First-principles data

| Crystal | Space group | Case | Functional | Computed energy band gap [eV] | experiment |
|---|---|---|---|---|---|
| β-cristobalite SiO2 | I-42d | - | GLLB-SC | 10.2 | SiO2 (phase not stated): band gap = 8.8 eV |
| CdCu2S2 | I4/mmm | - | DFT (PBEsol) | 0.0 | - |
| Hf1 Ru1 | Pm-3m | with the lattice vectors of TiRu | PBEsol+SOC | 0.0 | - |
| L12 Ni3Ge | - | - | DFT (r2SCAN) | 0.0 | - |
| Al1 N2 Y1 | P3m1 | -2% biaxial strain parallel to (0001) | HSE06@PBE | 2.9 | - |
| chalcopyrite lithium gallium telluride | - | - | GLLB-SC | 2.8 | band gap = 2.31 eV (chalcopyrite) |
| hexagonal close-packed zinc | - | - | PBE+SOC | 0.0 | band gap = 0 eV (a metal, no gap) |
| rock-salt barium telluride | - | ε_biax = +2% in the (110) plane, all other strains zero | DFT (PBEsol) | 1.5 | - |